Simulation summary

1. Ti4Mo3Cu (space group Pmmm): MACE-MPA-0 (machine-learned potential) atomic volume 15.5 Å³/atom
2. Sc3ZnIn2 (space group P4/mmm): DFT (LDA) density of states within about 0.4 eV of the Fermi energy 0.715 states/eV per atom
3. Sc2Hf2O7 (space group Fd-3m): SevenNet-l3i5 (machine-learned potential) bulk modulus B_0 168 GPa
4. Hf2SiGeO8 (space group I-4m2): DFT (LDA) atomic volume 10.9 Å³/atom
5. monoclinic AgCNS, under +3% shear between [010] and [100]: DD-RSH-CAM calculated energy band gap 4.47 eV [observed: AgCNS (C2/c): band gap = 3.4 eV (powder, nanostructure, diffuse reflectance)]
6. PbGe3Si2N8 (space group R-3m): PET-OMat-S (machine-learned potential) (remark: without LO-TO splitting) ω_max(Γ) 782 cm⁻¹
7. Sr-Ca-In-Bi compound Sr2CaIn3Bi6 (space group C2/m): PET-MAD-S 1.6 (machine-learned potential) bulk modulus B_0 38 GPa
8. Au2ZnSiS4 (space group I-42m): PET-OMAD-S (machine-learned potential) atomic volume 20.0 Å³/atom
9. InBiS3 (indium bismuth sulfide) (space group C2/m): optB88-vdW (remark: doubtful: it includes the strain energy of another functional's geometry) ΔH_f -0.53 eV atom⁻¹
10. Au-Al compound Au2Al (space group P6_3/mmc): DFT-r2SCAN (remark: doubtful: it relaxed to a cell whose proportions differ from the given one's by over 8%) density of states within about 0.2 eV of the Fermi energy 0.250 states/eV per atom
11. VClBr3 (space group Pmn2_1), at 1 gigapascals: LDA+U density of states within about 0.2 eV of the Fermi energy 0.808 states/eV per atom, spin polarization near E_F 100 %, largest local spin magnetic moment μ_spin 1.253 μB
12. Ru-Sn compound RuSn2 (space group I4/mcm): mBEEF density of states within about 0.4 eV of the Fermi energy 0.614 states/eV per atom
13. Ti-Ta-W compound Ti2TaW5 (space group C2/m), biaxial ε_∥ = +1.5%, (001) plane: PET-OMAD-S (machine-learned potential) elastic strain energy 5.929 meV/atom, mean in-plane stress σ_∥ (positive = tensile) 3.976 GPa
14. Lu2PbI2 (lutetium lead iodide) (space group R-3m): rVV10 (remark: doubtful: the gap is so narrow that the bands may be crossed or inverted) calculated minimum direct energy gap 0.600 eV
15. Ca2HgO3 (calcium mercury oxide) (space group R-3m), fixed Cd2HgO3 cell: DFT-r2SCAN mean nearest-neighbor separation 2.139 Å, mean distance between the calcium site and the 6 closest atoms 2.344 Å
16. RbSr2O6At (space group R-3): r2SCAN+D3(BJ)-ATM ΔH_f -1.82 eV atom⁻¹